At the PBE+D3 level, Ag2NbS8P2 (space group Pnma, #62) shows a volume of 21 Å³/atom. Experimentally, it has a volume of 20.92 Å³/atom (diffraction). At the optB88-vdW level, alpha-Fe2O3 (space group R-3c, #167) shows a volume of 10 Å³/atom. In the lab, it shows a volume of 10.09 Å³/atom (diffraction). At the HSE06 hybrid DFT level, otavite (CdCO3) (space group R-3c) shows a calculated least direct gap of 5.60 eV. At the revTPSS level, La2O6S (space group C2/c, #15) shows a lattice constant a of 14.400 Å, a lattice constant b of 4.286 Å, a lattice constant c of 8.393 Å and a cell angle β of 107.07 degrees. In experiments on La2O6S (C2/c), a = 14.362, b = 4.288, c = 8.391 Å (single crystal, single-crystal diffraction, on the paper's own axes). According to rev-vdW-DF2, CeNaP2Se6 (space group P2_1/c, #14) has a formation energy of -0.7 eV/atom. According to PET-OMat, harmonic, on a structure that the potential relaxed and DFT didn't, V3LiO8 (space group P2_1/m, #11) (remark: without LO-TO splitting) has a highest zone-center phonon of 1008 cm-1. At the r2SCAN+D3 level, In4Ba5Te4S7 (space group Imm2, #44) shows a calculated band gap of 1.7 eV. When it is measured, the band gap is 2.13 eV (optical absorption edge). According to BEEF-vdW, β-FeSe (space group P4/nmm, #129) has a formation energy of -0.3 eV/atom. Experimentally, it has a formation enthalpy of -69 kJ/mol, or -0.358 eV/atom (298 K). At the BEEF-vdW level, K2Si4O9 (space group P6_3/m, #176) shows a lattice constant a of 6.716 Å and a lattice constant c of 9.626 Å. When it is measured, a = 6.612, c = 9.51 Å (high-pressure phase K2SiSi3O9). According to BLYP, alpha-Ti3SiC2 has an elastic constant C33 of 314 GPa, an elastic constant C44 of 125 GPa and an elastic constant C66 of 123 GPa. At the r2SCANh level, GaMnFe2 (space group Fm-3m, #225) shows a spin moment of Fe of 2.98 μB and a spin moment of Mn of 3.90 μB. According to HSE06+D3, antifluorite Li2S (space group Fm-3m) has a formation energy of -1.6 eV/atom. In the lab, it shows a formation enthalpy of -441.4 kJ/mol (298.15 K). According to r2SCANh, monoclinic KClO3 has a lattice constant a of 4.639 Å, a lattice constant b of 5.566 Å, a lattice constant c of 6.901 Å and a cell angle β of 107.94 degrees. In the lab, it shows a = 4.657, b = 5.591, c = 7.099 Å (single crystal, single-crystal X-ray diffraction, on the paper's own axes). According to r2SCAN0, CoSb2O6 (space group P42/mnm) has a spin moment of Co of 2.66 μB. When it is measured, the ordered moment is 3.3 μB (powder, for Co, neutron diffraction). According to optB88-vdW, IrGe (space group Pnma, #62) has a formation energy of -0.3 eV/atom. Measurements on it find a formation enthalpy of -66.2 kJ/mol, or -0.343 eV per atom (by direct synthesis calorimetry). According to r2SCANh, Eu3S4 (space group I-43d) has a volume of 23 Å³/atom. Experimentally, it has a volume of 22.14 Å³/atom (diffraction). According to r2SCAN meta-GGA, Nb2K4S11 (space group Pca2_1, #29) has a formation energy of -1.1 eV/atom. At the DFT (PBE) level, rutile FeF2 shows a lattice constant a of 4.728 Å and a lattice constant c of 3.355 Å. In the lab, it shows a = 4.694, c = 3.31 Å (diffraction). At the r2SCAN+D4 level, K3YF6 (space group P21/c) shows a lattice constant a of 6.278 Å, a lattice constant b of 6.554 Å, a lattice constant c of 10.775 Å and a cell angle β of 124.16 degrees. In experiments on it, a = 6.338, b = 6.543 Å (single crystal, single-crystal X-ray diffraction, on the paper's own axes). At the DFT (PBE) level, LiCuVO4 (space group Imma) shows a spin moment of Cu of 0.57 μB. Experiment gives LiCuVO4 (Imma) an ordered moment of 0.31 μB (for Cu, by neutron diffraction, on a single crystal). According to DFT (PBEsol), RbCuZrS3 (space group Cmcm) has a lattice constant a of 3.721 Å, a lattice constant b of 14.576 Å and a lattice constant c of 9.698 Å. Experiment gives it a = 3.76 Å (single crystal, 293 K, single-crystal X-ray diffraction, on the paper's own axes). At the rev-vdW-DF2 level, CrB (space group Cmcm, #63) shows a volume of 8 Å³/atom. Measurements on CrB (Cmcm) find a volume of 8.55 Å³/atom (diffraction). According to revPBE+D3, Ni13Nd3B2 (space group P6/mmm, #191) has a volume of 13 Å³/atom. Experimentally, it has a volume of 13.14 Å³/atom (diffraction). According to rev-vdW-DF2, InBiBa2S5 (space group Cmc2_1, #36) has a calculated band gap of 1.4 eV. Experiment gives InBiBa2S5 (Cmc21) an optical gap of 1.55 eV (powder, 298 K, diffuse reflectance).